Computed values

At the PBE level, the (10-10) surface of AlNiY (space group P-62m) (film thickness 18.1 Å) shows an electronic density of states near the Fermi level (within about 0.2 eV) of 0.831 states/eV per atom. At the PBE level, ditantalum nitride (Ta2N) (space group P-31m) shows a calculated density of 15.43 g cm⁻³, a mean nearest-neighbor separation of 2.157 angstrom, an a of 5.317 angstrom, a c lattice constant of 4.959 angstrom and an average bond length from Ta to its 3 closest atoms of 2.166 angstrom. Measurements on it find a = 5.285, c = 4.919 Å (β). Measurements on Ta2N (hexagonal) find a density of 15.8 g/cm³. According to r²SCAN, Nb5TaCN2 (space group Cm) has an atomic volume of 13.6 A^3/atom. At the PET-OMAD-S (machine-learned potential) level, a Ge_As center (8-fold site) in Hf2SiAs3 (space group P-4m2) (1 in every 12 substituted) shows a substitutional energy of 0.32 eV. At the PBE level, gallium arsenide (GaAs) shows an atomic volume of 24.0 A^3/atom. Experiment gives it a volume of 22.59 Å³/atom (diffraction). According to PBE+D3(BJ), a sheet of Hf2ZrSe6 (space group C2/m) (1 layer) has a calculated band gap of 0.45 eV. At the PBE+D3 level, a Zn_Ga center (site 2 of 2) in Ga2In2SSe3 (space group P3m1) (1 in every 8 substituted) (remark: doubtful: it includes the strain energy of another functional's geometry) shows a substitutional energy of 0.53 eV. According to r²SCAN, a Bi_Te center (next to 1 Ti and 2 V) in a sheet of VTiTe4 (1 in every 24 substituted) has an electronic density of states near the Fermi level (within about 0.4 eV) of 0.466 states/eV per atom, a spin polarization around the Fermi energy of 37.21 %, a total spin moment per cell of 9.421 Bohr magnetons and a maximum atom-resolved spin moment of 1.653 Bohr magnetons. At the r²SCAN level, the (11-20) surface of 15R-zinc sulphide (film thickness 5.7 Å) shows a calculated lowest direct band-gap energy E_dir of 3.198 eV. In the lab, bulk ZnS (sphalerite, F-43m) shows a band gap of 3.6 eV (at Γ). At the PBE level, La3Ca4Sr (space group Im-3m) shows a ΔEf of 0.07 eV/atom. At the PBEsol level, the (100) surface of Sr2HfSnO6 (space group I4/m) (5.8 Å film) shows an EA of 2.20 eV. At the SevenNet-l3i5 (machine-learned potential) level, a neutral V_Na center (3-fold site) in Na6PBi (space group P-6m2) (24-atom cell, chemical potentials of the pure elements) shows a formation energy E_f of 0.71 eV. According to PBE, Al2Ga2Sc3Hf (space group C2/m) (remark: doubtful: the cell and its end members may not have kept one structure) has an excess enthalpy over a mechanical mixture of Cmmm Sc2GaAl and Cmmm Hf2GaAl of 17.36 meV per atom. At the r²SCAN level, an Ag_Mg center in Zn3Mg2O5 (space group R-3m) (1 in every 8 substituted) shows a total spin moment per cell of 1 Bohr magnetons and a maximum atom-resolved spin moment of 0.371 Bohr magnetons. According to HSE06, the (100) surface of GaInSb2 (space group Pmn21) (film thickness 8.9 Å) has an EA of 3.70 eV. According to PBEsol, a (110)-oriented film of CdSr (~11 Å thick, outermost Sr replaced by La) has an E_vac − EF of 3.16 eV.